Q: What does GGA-PBEsol give for TiPd2 (space group I4/mmm, #139)?
A: The atomic volume is 15 Å^3/atom.

Measurements on CuScO2 (R-3m) find a volume of 12.75 Å³/atom (diffraction).
Q: What does LDA give for 3R-CuScO2?
A: The atomic volume is 12 Å^3/atom.

Task: estimate the vdW-DF-cx result for ordered Sn0.5Si0.5O2 (space group Cmmm, #65).
Answer: atomic volume 10 Å^3/atom

Q: What does r²SCAN give for YRhIn2 (space group Cmcm, #63)?
A: The atomic volume is 22 Å^3/atom.

Task: estimate the r²SCAN-L result for Mg2CrMoN4 (space group P-3m1) (2 + 2 superlattice).
Answer: atomic volume 9 Å^3/atom